{"formula": "Pt8Ni2ZnHg", "sg": "I4/mmm", "xc": "GAM", "magnetic moment [μB/atom]": 0.3}
{"formula": "ZrMo2S8", "sg": "No. 164", "xc": "SCAN0", "computed Eg^dir [eV]": 1.934}
{"formula": "Ga", "sg": "No. 166", "xc": "vdW-DF3-opt2", "atomic volume [A^3/atom]": 22, "experimental value": "Ga (Cmcm): volume = 18.68 Å³/atom (257 K, diffraction)"}
{"formula": "SrFe2S4", "sg": "I4/m", "xc": "DFT-PBEsol", "lowest optical phonon frequency at Γ (imaginary shown as negative) [cm-1]": -32.36}
{"formula": "Ag2ScAlO4", "sg": "No. 164", "case": "1/1 SL", "xc": "SCAN", "electron band mass [m_e]": 0.51}
{"formula": "Cu2GeS3", "sg": "No. 44", "case": "uniaxially strained by -2.25% along [010], zero transverse strain", "xc": "DFT-r2SCAN", "mean nearest-neighbor separation [angstrom]": 2.231, "smallest first-neighbour distance of copper [angstrom]": 2.255, "d_max from Cu to its first coordination shell [angstrom]": 2.281}
{"formula": "Sn2AsTe", "sg": "No. 166", "xc": "DFT (LDA)", "atomic volume [A^3/atom]": 26}
{"formula": "VPd2Al", "sg": "Fm-3m", "xc": "r2SCAN+rVV10", "remark": "not the ground state", "magnetic moment [μB/atom]": 0.6}
{"formula": "In2Ga2AsBi3", "sg": "Pmm2", "xc": "rev-vdW-DF2", "remark": "doubtful: it includes the strain energy of another functional's geometry", "formation energy per atom [eV per atom]": 0.0}
{"formula": "ZrTaO4F", "sg": "P2221", "xc": "SevenNet-l3i5 (machine-learned potential)", "incompressibility [GPa]": 145}
{"formula": "Sc2MnAuC", "sg": "P4/mmm", "case": "at 6 GPa", "xc": "DFT-HSE06", "remark": "not the ground state", "lowest optical phonon frequency at Γ (imaginary shown as negative) [cm-1]": 89.88}
{"formula": "BeCu2SiS4", "sg": "I-42m", "xc": "PBE0", "computed Eg^dir [eV]": 3.558}
{"formula": "FrYSe2", "sg": "R-3m", "case": "+0.8% uniaxial strain along [11-20]", "xc": "DFT-r2SCAN", "lowest optical phonon frequency at Γ (imaginary shown as negative) [cm-1]": 47.20}
{"formula": "ordered Mg0.6Zn0.4O", "sg": "No. 12", "xc": "DFT-HSE06", "electron band mass [m_e]": 0.31}
{"formula": "CuCNO", "sg": "P63mc", "xc": "DFT-PBEsol", "mean high-frequency relative permittivity": 4.267, "long-wavelength refractive index n∞ averaged over polarisation directions": 2.066}
{"formula": "PtS2Cl2", "sg": "C2/m", "xc": "rev-vdW-DF2", "formation energy per atom [eV per atom]": -0.5}